Calculated properties

| Formula | Symmetry | System | Functional | Result | measured |
|---|---|---|---|---|---|
| ordered Ge0.5Si0.5P | P3m1 | - | HSE06 | calculated band gap Eg 1.55 eV | - |
| Sr2AgO4 | I4/mmm | +1% strain applied along the [100] axis | PET-OMat-S (machine-learned potential) | atomic volume 15.0 Å³/atom | - |
| SnS2 (tin disulfide) | - | freestanding sheet, ε_biax = +0.75% in plane | LDA | total energy per atom referenced to zero strain 0.998 meV per atom; mean normal membrane stress (tension positive) 0.706 N/m | - |
| Al3GaP2As2 | Fmm2 | - | RPBE | calculated smallest valence-to-conduction band gap at the same k-point 1.604 eV | - |
| Zn2GeSiN4 | Pc | - | PBEsol | direction-averaged hole mass mh (harmonic mean) 1.062 m_e | - |
| alpha-nickel(II) sulfide | - | +2.4% biaxial strain parallel to (11-20) | PET-OMat-S (machine-learned potential) | atomic volume 13.6 Å³/atom | unstrained NiS (P63/mmc): volume 13.60 Å³/atom (diffraction) |
| 10H-SiC | P3m1 | +3.6% uniaxial strain along [1-100] | r2SCAN | atomic volume 10.6 Å³/atom | unstrained SiC (P3m1): volume 10.34 Å³/atom (diffraction) |
| PdCd2Al | Pm | - | MACE-MPA-0 (machine-learned potential) | lowest q = 0 optical phonon frequency ν_opt (minus sign if imaginary) 45.80 1/cm | - |
| Cs2CdPbBr6 | P4/mmm | +3% biaxial strain parallel to (100) | HSE06@PBE | calculated smallest valence-to-conduction band gap at the same k-point 2.631 eV | - |
| Mg4SeTe3 | Pm | - | PBEsol | lowest q = 0 optical phonon frequency ν_opt (minus sign if imaginary) 37.36 1/cm; direction-averaged optical dielectric constant 5.463; n∞ (orientational average) 2.337 | - |
| Ru (ruthenium) | - | - | PBE | electronic density of states near the Fermi level (within about 0.2 eV) 0.812 states/eV per atom; avg. Fermi velocity vF 6.702 10⁵ m/s | - |
| NaMgAs | P4/nmm | -2.25% biaxial strain parallel to (001) | PBEsol | total energy per atom referenced to zero strain 5.669 meV per atom; mean biaxial stress (tension positive) -1.846 GPa | - |
| MnFe4Co2Ni3 | P4mm | - | PBE | magnetization M 1.46 Bohr magnetons per atom | - |
| SnSSe | P63mc | fixed WSSe cell | PBE+D3(BJ) | mean nearest-neighbour distance 2.638 angstrom; Sn-site bond length averaged over the 6 nearest neighbours 2.685 angstrom | - |
| Hf3ZrTiN5 | Imm2 | -1.5% biaxial strain parallel to (001) | PBE | electronic density of states near the Fermi level (within about 0.2 eV) 0.330 states/eV per atom; total energy per atom referenced to zero strain 8.656 meV per atom; mean biaxial stress (tension positive) -8.272 GPa | - |
| ScCuOSe | Pmm2 | - | r2SCAN | lowest q = 0 optical phonon frequency ν_opt (minus sign if imaginary) 69.17 1/cm | - |